Computed values

* cubic Mg2 Pt1 (Fm-3m): optB88-vdW formation energy from the elements -0.7 eV per atom [expt.: Mg2 Pt1 (I4/mcm): formation enthalpy = -196 kJ/mol (at 298 K, by solution calorimetry)]
* zinc-blende Si0.5Sn0.5: revTPSS (remark: doubtful: it includes the strain energy of another functional's geometry) formation energy from the elements 0.2 eV per atom
* rhombohedral ordered In0.5Ga0.5AlO3 (R3), R3 atomic arrangement with 62% mixed pairs: BLYP+D3 (remark: doubtful: it includes the strain energy of another functional's geometry) formation energy from the elements -2.5 eV per atom
* cubic Ag1 Cs2 F6 Na1 (Fm-3m): rSCAN (remark: doubtful: it includes the strain energy of another functional's geometry) formation energy from the elements -2.3 eV per atom
* trigonal ordered Zr0.75Ti0.25S1.25Se0.75 (P3m1): rVV10 formation energy from the elements -1.5 eV per atom
* tetragonal Br2 Li4 Se2 Sr1 (P4/mmm): PET-MAD-S 1.6 (machine-learned potential) formation energy from the elements -1.7 eV per atom
* Cu4InAu3Sn4 (P4mm): PET-OMAD-S (machine-learned potential) formation energy from the elements -0.1 eV per atom
* Cu2ClI (R-3m): DFT (r2SCAN) (remark: doubtful: it includes the strain energy of another functional's geometry) formation energy from the elements -0.2 eV per atom
* tetragonal ordered PbS0.75Se0.25 (I4/mmm): SevenNet-0 (machine-learned potential) formation energy from the elements -0.5 eV per atom
* cubic Hf2 Mo1 Ti1 (Fm-3m): revPBE (remark: doubtful) formation energy from the elements 0.1 eV per atom
* tetragonal La1 Sm1 (P4/mmm): DFT (PBEsol) formation energy from the elements 0.0 eV per atom
* monoclinic Hf1 S4 Sn1 (C2/m): optB88-vdW (remark: doubtful: it includes the strain energy of another functional's geometry) formation energy from the elements -1.1 eV per atom